First-principles data

Task: estimate the r2SCAN meta-GGA result for KGaO2 (space group Pbca).
Answer: volume 15.0 Å^3/atom
As measured, it has a volume of 15.07 Å³/atom (diffraction).

Q: What does r2SCAN meta-GGA give for Fe2B (space group P-62m)?
A: The volume is 9.2 Å^3/atom.
When Fe2B (I4/mcm) is measured, the volume is 9.24 Å³/atom (diffraction).